Simulation summary

compound, symmetry, system, experiment, functional, remark, bulk modulus K [GPa]
Mn2Rb3CsSb4, Amm2, -, -, MACE-MPA-0 (machine-learned potential), -, 17
CsGeSbCl6, P312, constrained to the CsGeSbBr6 lattice, -, PBEsol, doubtful: it relaxed to a cell whose proportions differ from the given one's by over 8%, 7
Ca2Cs2H2Cl3F, Cmcm, -, -, PBEsol, -, 29
Mo5W2, I4/mmm, -, -, EAM (force field), -, 293
NiPt2Fe, P2/m, -, -, SevenNet-l3i5 (machine-learned potential), -, 240
Mn2Ni3Co, P3m1, -, -, MACE-MPA-0 (machine-learned potential), -, 173
BiIn2As, P-4m2, -, -, LDA, -, 47
AgBGeS4, I-4, -, -, PBEsol, -, 58
PdFe7, I4/mmm, -, -, EAM (force field), -, 177
Fr3HF2, P-3m1, -, -, PET-MAD-S 1.6+D3(BJ) (machine-learned potential), -, 22
Hf2Au4Cd3, P-3m1, -, -, PET-MAD-S 1.6 (machine-learned potential), -, 110
VB4, Immm, -, -, HISS, -, 286
Al6CoFeCr4, Amm2, -, -, PET-OMat-S (machine-learned potential), not the ground state, 139
BiVO3, R3c, -, BiVO3 (Pm-3m): bulk modulus 165 GPa (synchrotron powder XRD on decompression in a diamond anvil cell), PET-OMat-S (machine-learned potential), -, 117
Cu3PtY2La2, Cm, -, -, MACE-MPA-0 (machine-learned potential), -, 53
Ag2Lu, P6/mmm, -, -, PBEsol, -, 84